{"formula": "zinc-blende CdSe", "sg": "F-43m", "measured": "CdSe (α, P63mc): formation enthalpy = -139 kJ/mol, or -0.7203 eV/atom (298.15 K, from vapour pressure at 813-1013 K, Knudsen effusion)", "xc": "r2SCAN+rVV10", "enthalpy of formation [eV atom⁻¹]": -0.73}
{"formula": "monoclinic CuF2", "measured": "formation enthalpy = -543 kJ/mol (298 K)", "xc": "HSE06", "enthalpy of formation [eV atom⁻¹]": -1.86}
{"formula": "CsCl-type CoHf", "measured": "formation enthalpy = -85.7 kJ/mol (by direct synthesis calorimetry)", "xc": "BLYP", "enthalpy of formation [eV atom⁻¹]": -0.41}
{"formula": "zinc chromium selenide (ZnCr2Se4)", "sg": "Fd-3m, cubic", "xc": "PBE", "enthalpy of formation [eV atom⁻¹]": -0.59}
{"formula": "Heusler InPd2Ti", "xc": "LAK", "enthalpy of formation [eV atom⁻¹]": -0.50}
{"formula": "mercury fluoride (HgF)", "sg": "I4/mmm, tetragonal", "measured": "formation enthalpy = -485.34 kJ/mol for Hg2F2 (298 K)", "xc": "r2SCANh", "enthalpy of formation [eV atom⁻¹]": -1.37}
{"formula": "B6BrK3O10", "sg": "R3m, rhombohedral", "xc": "r²SCAN", "enthalpy of formation [eV atom⁻¹]": -2.53}
{"formula": "Ti3O5(OH)2", "sg": "C2/m", "xc": "PBEsol", "enthalpy of formation [eV atom⁻¹]": -2.55}
{"formula": "tantalum chloride (TaCl5)", "sg": "C2/m, monoclinic", "measured": "formation enthalpy = -859 kJ/mol (monoclinic, 298 K)", "xc": "vdW-DF-cx", "enthalpy of formation [eV atom⁻¹]": -1.50}
{"formula": "B19 MoPt", "xc": "BLYP", "enthalpy of formation [eV atom⁻¹]": -0.31}
{"formula": "CCr2Ge MAX phase", "xc": "LAK", "enthalpy of formation [eV atom⁻¹]": 0.08}
{"formula": "alpha-H2Mg", "measured": "formation enthalpy = -75.3 kJ/mol (298.15 K)", "xc": "RPBE", "enthalpy of formation [eV atom⁻¹]": -0.12}
{"formula": "Cu3Au-type HfRh3", "xc": "vdW-DF3-opt2", "enthalpy of formation [eV atom⁻¹]": -0.75}
{"formula": "C14 Mn2Sc", "xc": "r²SCAN", "enthalpy of formation [eV atom⁻¹]": -0.13}
{"formula": "cobalt phosphide (CoP2)", "sg": "P21/c, monoclinic", "xc": "PBE0", "enthalpy of formation [eV atom⁻¹]": -0.45}
{"formula": "Mo2N", "sg": "I41/amd", "measured": "formation enthalpy = -0.2829 eV/atom (powder, 298 K, combustion calorimetry)", "xc": "vdW-DF2", "enthalpy of formation [eV atom⁻¹]": -0.18}
{"formula": "iron silicide (FeSi2)", "sg": "Cmce, orthorhombic", "measured": "formation enthalpy = -18.6 kcal/mol, or -0.269 eV/atom (298 K)", "xc": "rVV10", "enthalpy of formation [eV atom⁻¹]": -0.32}
{"formula": "CdI2-type FeI2", "measured": "formation enthalpy = -27 kcal/mol (298 K)", "xc": "optB88-vdW", "enthalpy of formation [eV atom⁻¹]": -0.11}
{"formula": "3R-AgInO2", "xc": "HSE06", "enthalpy of formation [eV atom⁻¹]": -1.07}
{"formula": "thallium tantalum sulfide (Tl4Ta2S11)", "sg": "P-1, triclinic", "xc": "vdW-DF3-opt2", "enthalpy of formation [eV atom⁻¹]": -0.61}
{"formula": "bismuth tantalum oxide (BiTaO4)", "sg": "Pnna, orthorhombic", "xc": "r2SCAN, corrected for spin-orbit coupling", "enthalpy of formation [eV atom⁻¹]": -2.35}
{"formula": "monoclinic MoO2", "sg": "P21/c", "measured": "formation enthalpy = -587.3 kJ/mol (monoclinic, 298 K)", "xc": "revPBE", "enthalpy of formation [eV atom⁻¹]": -1.75}
{"formula": "cesium gadolinium zinc telluride (CsGdZnTe3)", "sg": "Cmcm, orthorhombic", "xc": "revPBE+D3", "enthalpy of formation [eV atom⁻¹]": -1.05}
{"formula": "samarium sulfide (SmS)", "sg": "Fm-3m, cubic", "measured": "formation enthalpy = -430.9 kJ/mol (298 K)", "xc": "MACE-MPA-0 (a learned potential that was trained on PBE), at its own relaxed structure and not DFT's", "enthalpy of formation [eV atom⁻¹]": -2.03}